Crystal & Symmetry & System & expt. & Theory & Remark & Result \\
\hline
HgO$_4$Y$_2$ & P$\bar{3}$m1, trigonal & - & - & r²SCAN & - & formation energy per atom -2.90 eV atom⁻¹ \\
RbGeBr$_3$ (rubidium germanium bromide) & Pna2$_1$, orthorhombic & point defect H$_{\mathrm{i}}$ & - & r2SCAN+rVV10, against HSE06's band edges & - & H$_i$ acceptor level above the VBM 0.83 eV; depth of the defect's deepest level from the nearer band edge 0.83 eV \\
C in +2.3% strained Si(001) in the presence of Bi (Δμ = −0.48 eV) & - & - & - & r²SCAN & - & surface energy per unit area 0.931 J/m²; surface-clearing potential -1.05 eV; average surface stress τ$_{avg}$ -0.583 N/m; distance from a phase boundary 0.38 eV; ΔE$_{seg}$ -0.105 eV \\
Ag$_2$La & Imma, orthorhombic & - & - & r2SCAN+rVV10 & - & crystal density 8.24 g/cm3; cohesive energy 3.81 eV atom⁻¹; total density of states (TDOS) at E$_F$ 0.79 per eV per atom \\
O$_6$ReTa & C2, monoclinic & - & - & r2SCAN+rVV10 & - & formation energy per atom -2.27 eV atom⁻¹ \\
NC–Si–O–Si(O)–Br dimers at +1.5% strain & - & - & - & VASP (PBE, half hole) & - & nitrogen 1s binding-energy shift ΔE$_B$ -1.00 eV; Si 2p chemical shift for the right-hand atom 1.87 eV \\
scheelite cerium(IV) germanate & - & - & - & r2SCAN+U & - & formation energy per atom -2.82 eV atom⁻¹ \\
K$_2$NbTe$_8$Zr$_{11}$ (010) & Pmma, orthorhombic & - & - & r²SCAN & - & electron work function 0.96 eV \\
zinc-doped GaP with a dopant concentration of 10^15.15 cm⁻³, annealed at 475 °C after growth at 475 °C, an anion share of 0.55 and a hydrogen partial pressure of 10^−1 bar & - & - & - & VASP (PBEsol with hybrid band edges) & - & log₁₀ of the free-hole density n$_h$ in cm⁻³ 15.15; thermodynamic supersaturation -0.830 eV \\
Ho$_2$Ni$_2$Pb & Cmmm, orthorhombic & - & - & r²SCAN & 4f moments left out & magnetic moment 0.00 Bohr magnetons per atom \\
K$_2$ZnF$_4$ (potassium tetrafluorozincate) & I4/mmm, tetragonal & - & volume = 15.42 Å³/atom (diffraction) & r²SCAN & - & mean atomic volume 15.3 Å3/atom \\
Be(OH)$_2$ (beryllium hydroxide) & C2, monoclinic & - & Be(OH)2 (P212121): formation enthalpy = -902.5 kJ/mol, or -1.871 eV/atom (298 K) & r2SCAN+rVV10 & - & formation energy per atom -1.81 eV atom⁻¹ \\
CaLi$_2$O$_2$ & P$\bar{3}$m1, trigonal & - & - & BEEF-vdW & - & mean atomic volume 10.8 Å3/atom \\
HfPd$_3$ & Pm$\bar{3}$m, cubic & - & HfPd3 (P63/mmc): formation enthalpy = -354 kJ/mol, or -0.917 eV per atom & PBE & - & formation energy per atom -0.85 eV atom⁻¹ \\
Cl$_2$IZr$_3$ & C2/m, monoclinic & - & - & optB86b-vdW & - & mean atomic volume 25.1 Å3/atom \\
Ga$_2$La$_2$MnRu & P$\bar{4}$m2, tetragonal & - & - & r²SCAN & - & formation energy per atom -0.49 eV atom⁻¹ \\